{"formula": "tetragonal Ag₈P", "sg": "I4/mmm", "xc": "DFT-HSE06", "calculated bandgap energy [eV]": 0.00}
{"formula": "cubic ZnPtHfMg", "sg": "F4̄3m", "xc": "PET-OMAD-S (machine-learned potential)", "minimum optical phonon frequency ω_min at the Γ point (imaginary modes negative) [cm^-1]": 92.64}
{"formula": "monoclinic PtS₂Cl₂", "sg": "C2/m", "case": "nanosheet, 2L", "xc": "HSE06+D3", "nearest-neighbor distance averaged over all atoms [angstrom]": 2.213, "thickness between the outermost atoms [angstrom]": 11.30, "mean interlayer distance [angstrom]": 6.900}
{"formula": "cubic RuSeTe (001)", "sg": "P2₁3", "case": "t_film = 6.2 Å", "xc": "DFT-HSE06", "surface energy [J/m^2]": 0.96}
{"formula": "rhombohedral Ni₆V₇", "sg": "R3̄m", "xc": "r2SCAN+rVV10", "electronic DOS in a window of about ±0.4 eV centered on the Fermi energy [states/eV per atom]": 1.155}
{"formula": "tetragonal AlW (101)", "sg": "P4/nmm", "case": "t_film = 11.3 Å", "xc": "DFT-PBEsol", "work function [eV]": 4.06}
{"formula": "monoclinic Cd₂K₂STe₂", "sg": "C2/m", "case": "neutral Oᵢ, 28-atom cell, chemical potentials of the pure elements", "xc": "DFT-PBEsol", "E_form [eV]": -0.81}
{"formula": "monoclinic HgCd₂O₃", "sg": "Cc", "xc": "PBEsol+D3", "electron effective mass [mₑ]": 1.37}
{"formula": "monoclinic Bi₃SbSTe₅", "sg": "Cm", "case": "neutral V_Te (site 1 of 5), 30-atom supercell", "xc": "rVV10", "average nearest-neighbor outward relaxation at the defect site [angstrom]": -0.222, "maximum displacement of a host atom from its unrelaxed position [angstrom]": 0.236}
{"formula": "PdCo", "case": "film, in (101̄0) orientation,, ~9 Å thick ({211} of the parent cubic lattice), outermost Pd replaced by Ir", "xc": "DFT-HSE06", "electronic DOS in a window of about ±0.2 eV centered on the Fermi energy [states/eV per atom]": 0.340, "spin polarization near EF [%]": -29.45, "maximum spin magnetic moment on a single atom [μ_B]": 2.276}
{"formula": "tetragonal Sc₂PAs", "sg": "P4/mmm", "xc": "DFT-r2SCAN", "a-axis lattice constant [angstrom]": 3.818, "length of lattice vector c [angstrom]": 5.397}
{"formula": "rhombohedral Al₃InAs₂Sb₂", "sg": "R3m", "xc": "r2SCAN+rVV10", "calculated largest gap near EF [eV]": 0.841, "calculated electronic gap between occupied and empty levels [eV]": 0.841}
{"formula": "LiSr3IrO6", "sg": "R-3c", "case": "Ru substituting for Ir, 1 in 4", "xc": "DFT-r2SCAN", "electronic DOS in a window of about ±0.4 eV centered on the Fermi energy [states/eV per atom]": 0.244, "spin polarization near EF [%]": -94.66, "cell spin magnetic moment [μ_B]": 9, "maximum spin magnetic moment on a single atom [μ_B]": 1.736}
{"formula": "Ga2Te2BrI", "sg": "Cm", "case": "neutral I-on-Br antisite, 36-atom cell, from the pure elements", "xc": "rVV10", "E_form [eV]": 0.30}
{"formula": "tetragonal BiPb₂Pd₁₀Sb", "sg": "I4/mmm", "xc": "DFT (LDA)", "electronic DOS in a window of about ±0.4 eV centered on the Fermi energy [states/eV per atom]": 0.394}
{"formula": "hcp Co", "sg": "P6₃/mmc", "xc": "r2SCAN-L", "electronic DOS in a window of about ±0.4 eV centered on the Fermi energy [states/eV per atom]": 0.868, "spin polarization near EF [%]": -63.96, "maximum spin magnetic moment on a single atom [μ_B]": 1.614, "experiment": "ordered moment 1.72 μB (for Co, 0 K, neutron diffraction)"}
{"formula": "Au₃Mn", "case": "film, in (0001) orientation,, film thickness ~9 Å", "xc": "DFT-HSE06", "remark": "not the ground state", "maximum spin magnetic moment on a single atom [μ_B]": 4.656}
{"formula": "Cs2MgI4", "sg": "I4/mmm", "case": "(100) surface, 5.8 Å film", "xc": "DFT-r2SCAN", "calculated Eg^dir [eV]": 3.947}
{"formula": "triclinic Sc₇Y₇Te₂Se₁₂", "sg": "P1", "case": "near pair", "xc": "optB88-vdW", "electronic DOS in a window of about ±0.4 eV centered on the Fermi energy [states/eV per atom]": 0.591}
{"formula": "tetragonal PtTe", "sg": "P4₂/mmc", "xc": "SevenNet-0 (machine-learned potential)", "average volume per atom [Å³/atom]": 26.6, "experiment": "PtTe (P63/mmc): volume 19.93 Å³/atom (diffraction)"}
{"formula": "Na3Ba2CaSb2Bi", "sg": "Amm2", "xc": "DFT-HSE06", "average distance from Ca to its 15 nearest neighbors [angstrom]": 3.843}
{"formula": "monoclinic Ag₂BaSiS₂Te₂ (100)", "sg": "C2", "case": "t_film = 14.2 Å", "xc": "r2SCAN+SOC", "remark": "doubtful: it includes the strain energy of another functional's geometry", "surface energy [J/m^2]": 0.22}
{"formula": "trigonal Pb₂MgSSe₂ (112̄0)", "sg": "P3m1", "case": "t_film = 4.1 Å", "xc": "sX-LDA", "IP [eV]": 5.68}
{"formula": "Mg2RhBiO6", "sg": "R3", "case": "neutral Bi-on-Mg antisite (site 2 of 2), 40-atom cell, from the pure elements", "xc": "DFT-HSE06", "remark": "doubtful: it includes the strain energy of another functional's geometry", "E_form [eV]": 5.29}
{"formula": "trigonal LiRbGeF₆ (112̄0)", "sg": "P312", "case": "t_film = 10.4 Å", "xc": "DFT-HSE06", "surface energy [J/m^2]": 0.57}
{"formula": "hexagonal Co₃Ir₃Ru", "sg": "P6₃/m", "case": "neutral V_Ru, 28-atom supercell", "xc": "DFT-HSE06", "remark": "doubtful", "cell spin magnetic moment [μ_B]": 35.93}
{"formula": "monoclinic SnGeIn₄Te₈", "sg": "C2/m", "xc": "optB88-vdW", "remark": "doubtful: it includes the strain energy of another functional's geometry", "formation energy from the elements [eV atom⁻¹]": -0.23}
{"formula": "orthorhombic SnPb₄Te₅", "sg": "Immm", "case": "neutral Cuᵢ, 30-atom cell, chemical potentials of the pure elements", "xc": "WC", "remark": "doubtful: it includes the strain energy of another functional's geometry", "E_form [eV]": 1.35}
{"formula": "LiNbRhIn", "sg": "F-43m", "xc": "DFT-HSE06", "vL (polycrystal) [km s⁻¹]": 5.468, "isotropic aggregate VS [km s⁻¹]": 2.954, "θD^el [K]": 393.6}
{"formula": "tetragonal MoNaKO₂F₄ (100)", "sg": "P4/nmm", "case": "t_film = 12.0 Å", "xc": "DFT-HSE06", "remark": "doubtful: the cells may differ in a second way, such as a distortion that only some of them made, so their differences needn't come from the stated change", "calculated bandgap energy [eV]": 4.62}
{"formula": "tetragonal HfYGe", "sg": "P4/nmm", "case": "neutral V_Hf, 24-atom supercell", "xc": "DFT-HSE06", "electronic DOS in a window of about ±0.4 eV centered on the Fermi energy [states/eV per atom]": 0.602}
{"formula": "tetragonal Co₅V₄Sb₅", "sg": "I4̄", "case": "neutral Sb_V, 28-atom cell, chemical potentials of the pure elements", "xc": "r2SCAN+rVV10", "remark": "doubtful: it includes the strain energy of another functional's geometry", "E_form [eV]": 1.91}